In<sub>3</sub>As<sub>2</sub>Sb (space group P31m) | DFT-r2SCAN | computed band-gap energy 0.0 eV
K2Ag2CuPdS4 (space group Cm), on the lattice of K2Na2CuPdS4 | DFT-r2SCAN | computed band-gap energy 0.0 eV
HfSnPtSe6 (space group R3), at 1 GPa | HSE06+D3 | computed band-gap energy 1.3 eV
TiRhCoZn (space group F-43m) | PBEsol+DMFT | computed band-gap energy 0.0 eV
Mg<sub>2</sub>PbZnTe<sub>4</sub> (space group Pm), on the lattice of Mg2HgZnTe4 | DFT-HSE06 | computed band-gap energy 0.9 eV
WNi<sub>7</sub> (space group Fm-3m), +2.4% uniaxial strain along [111] | DFT-r2SCAN | computed band-gap energy 0.0 eV
C4H4Cl2 (space group P-1) | GW (G0W0@r²SCAN) | computed band-gap energy 5.4 eV
Ba2AgCuTe2F2 (space group P-4m2) | DFT-r2SCAN | computed band-gap energy 1.8 eV
YSc<sub>3</sub>Pd<sub>8</sub>Cu<sub>4</sub> (space group Immm), +1.5% uniaxial strain along [001] | DFT-PBEsol | computed band-gap energy 0.0 eV
Lu<sub>2</sub>CuO<sub>4</sub> (space group I4/mmm), on the lattice of Gd2CuO4 | DFT-PBEsol | computed band-gap energy 0.0 eV
Mo<sub>3</sub>WTi<sub>2</sub>C<sub>6</sub> (space group P-3m1) | DFT-PBEsol | computed band-gap energy 0.0 eV
Sn<sub>2</sub>Te<sub>3</sub> (space group P1), +1% biaxial strain in the (001) plane | sX-LDA | computed band-gap energy 0.5 eV
Hf3V2C3N2 (space group I4/mmm) | DFT-HSE06 | computed band-gap energy 0.0 eV
HgInAsSe (space group R3m) | DFT-HSE06 | computed band-gap energy 0.2 eV
CsScH2P2O8 (space group P21/c, no. 14), +1.5% uniaxial strain along [100] | HSEsol+SOC | computed band-gap energy 7.0 eV
Mn<sub>7</sub>Cr (space group I4/mmm) | DFT-r2SCAN (remark: doubtful) | computed band-gap energy 0.0 eV
LuGe (space group Cmcm), on the lattice of YGe | DFT (LDA) | computed band-gap energy 0.0 eV
Ge7Si5 (space group Pm) | HSE12s | computed band-gap energy 0.9 eV
Ti<sub>6</sub>CuTeSe (space group P-6) | PBEsol+DMFT | computed band-gap energy 0.0 eV
InGa4PAs4 (space group R3m), at 4 GPa | evGW0@PBEsol | computed band-gap energy 1.3 eV
WAlO<sub>4</sub> (space group Cmmm), +0.75% uniaxial strain along [010] | DFT (LDA) | computed band-gap energy 0.0 eV
Ga<sub>5</sub>N<sub>3</sub>PAs (space group R3m) | LAK | computed band-gap energy 0.0 eV
PbGe<sub>3</sub> (space group P-4m2), on the lattice of SnGe3 | DFT (LDA) | computed band-gap energy 0.0 eV
Nb<sub>5</sub>MoC<sub>3</sub>N<sub>3</sub> (space group P3m1) | DFT-PBEsol | computed band-gap energy 0.0 eV
LiTiIrSn (space group F-43m) | DD-r²SCANH | computed band-gap energy 1.5 eV
In<sub>7</sub>P<sub>5</sub>As<sub>2</sub> (space group I-4m2), +4.5% biaxial strain in the (100) plane | B1WC (remark: doubtful: the k-mesh, or the interpolation on it, may be too coarse) | computed band-gap energy 0.3 eV
Zn<sub>2</sub>AgS<sub>4</sub> (space group Fd-3m) | DFT-HSE06 | computed band-gap energy 0.0 eV
Sc<sub>2</sub>CrNi<sub>9</sub> (space group P4/mmm), +1.5% uniaxial strain along [001] | DFT-PBEsol | computed band-gap energy 0.0 eV
Rb3TcO4 (space group I-42m), -2% uniaxial strain along [100] | DFT-HSE06 | computed band-gap energy 2.2 eV
Ta<sub>2</sub>NbW<sub>5</sub> (space group Cmmm) | DFT-HSE06 | computed band-gap energy 0.0 eV
MgZnO<sub>2</sub> (space group R3m) | GW (G0W0@HSE06) | computed band-gap energy 4.0 eV; vs observed: MgZnO2 (alloy, P63mc): band gap = 4.5 eV (film)
MoSn<sub>3</sub>Se<sub>8</sub> (space group P-3m1) | DFT-HSE06 | computed band-gap energy 0.0 eV